DFT results

According to DFT (r2SCAN), Hf5Mg (P4/mmm) has a formation energy per atom of 0.06 eV atom⁻¹.
At the DFT (PBEsol) level, KNbO2 (R3m, No. 160) shows a lowest optical-branch frequency at the BZ center (negative for an imaginary mode) of 126.3 1/cm, a mean clamped-ion dielectric constant of 8.177, an average κL at 300 K of 28.24 W/mK, a lattice contribution to the thermal conductivity normal to the c axis at 300 K of 37.59 W/mK, a lattice thermal conductivity in the c direction at 300 K of 9.555 W/mK and a directionally averaged lattice thermal conductivity at 300 K without isotope scattering of 28.84 W/mK.
According to optPBE-vdW, GaAl4As3P2 (R3m) (remark: doubtful: it includes the strain energy of another functional's geometry) has a formation energy per atom of -0.56 eV atom⁻¹.
In the lab, LuCuSi (P63/mmc) shows a volume of 17.33 Å³/atom (diffraction). At the WC level, LuCuSi (P63mc, No. 186) shows an average volume per atom of 16.7 Å^3/atom.
At the DFT (PBEsol) level, ScZrBi (I4/mmm, No. 139) shows an average volume per atom of 23.4 Å^3/atom.
At the rev-vdW-DF2 level, Rb4HCl2Br (P2/m) (+1% uniaxial strain along [100]) shows a lowest optical-branch frequency at the BZ center (negative for an imaginary mode) of 36.75 1/cm.
At the rev-vdW-DF2 level, Mo2BGa (P63/mmc) shows a density of states within about 0.2 eV of the Fermi energy of 0.519 states/eV per atom.
At the SevenNet-0 (machine-learned potential) level, IrIn2 (Fm-3m) shows an average volume per atom of 22.2 Å^3/atom.
At the PBEsol+DMFT level, Ni3Sn-type Ti3In shows a long-time d-shell moment in the paramagnet (maximum over sites) of 0.235 μ_B, a largest unscreened (instantaneous) d-shell local moment of 1.692 μ_B and a mass enhancement m*/m of 1.302.
According to HISS, beta-HfMo2O8 (C2/c) has an average volume per atom of 12.8 Å^3/atom.
According to TM, Cu7Si (Fm-3m, No. 225) has a density of states within about 0.2 eV of the Fermi energy of 0.274 states/eV per atom.
According to DFT (PBEsol), Ru7Ir (Fmm2, No. 42) (remark: without LO-TO splitting) has a highest-frequency Γ mode without LO–TO splitting of 265 1/cm.
According to SevenNet-l3i5 (machine-learned potential), YAuInAl4 (P4/mmm, No. 123) (remark: without LO-TO splitting) has a highest-frequency Γ mode without LO–TO splitting of 300 1/cm.
According to PET-OMat-S (machine-learned potential), In4GaBSb6 (C222, No. 21) has a formation energy per atom of 0.05 eV atom⁻¹.
At the DFT (r2SCAN) level, TlSbTeO6 (P312, No. 149) (+2% equibiaxial strain in (0001), other strain components zero) (remark: without LO-TO splitting) shows a highest-frequency Γ mode without LO–TO splitting of 654 1/cm.
At the DFT (PBEsol) level, Li6NCl3 (P-3m1, No. 164) shows a θD from the mean sound velocity of 517.1 K.
At the DFT (r2SCAN) level, Y3ScO (Pm-3m, No. 221) shows a density of states within about 0.2 eV of the Fermi energy of 1.221 states/eV per atom, a Drude ħω_p (rms average over x, y and z) of 3.541 eV and a (ρλ)_avg over directions of 11.21 10⁻¹⁶ Ω m².
At the hybrid DFT (HSE06) level, LiCrO2 (P2/c, No. 13) shows a magnetic moment per atom of 0.00 Bohr magnetons per atom.
According to DFT-LDA, AgCuIn2Te4 (I-42m, No. 121) has a formation energy per atom of -0.21 eV atom⁻¹.
According to DFT (r2SCAN), CdInAlTe4 (I-4, No. 82) has a density of 5.180 g/cc, an average nearest-neighbor distance ⟨dNN⟩ of 2.693 Å, a lattice parameter a of 6.384 Å, a c-axis lattice parameter of 12.03 Å and a mean Cd-site bond distance (CN = 4) of 2.846 Å.
At the DFT (PBEsol) level, TiV2 (I4/mmm) shows a lowest optical-branch frequency at the BZ center (negative for an imaginary mode) of 187.5 1/cm.
At the DFT (PBEsol) level, YLaSi2 (Pmc21) shows a density of states within about 0.2 eV of the Fermi energy of 0.670 states/eV per atom, a Hill shear modulus of 53.72 GPa, an aggregate Young's modulus Y (VRH) of 132.8 GPa, a Poisson's ratio from the Hill-averaged bulk and shear moduli of 0.236, a polycrystalline longitudinal elastic wave velocity vl of 5.511 km s⁻¹ and a polycrystalline transverse sound velocity of 3.239 km s⁻¹.
At the SevenNet-l3i5 (machine-learned potential) level, Sr2CaBN3 (P4/mmm) (remark: without LO-TO splitting) shows a highest-frequency Γ mode without LO–TO splitting of 1686 1/cm.
According to DFT (r2SCAN), ScGaZnO4 (R3m, No. 160) (+0.75% (0001) biaxial strain) has a lowest optical-branch frequency at the BZ center (negative for an imaginary mode) of 106.5 1/cm, a mean clamped-ion dielectric constant of 4.053, a n_avg (long-wavelength limit, mean over directions) of 2.013 and a birefringence (ne − no) of -0.033.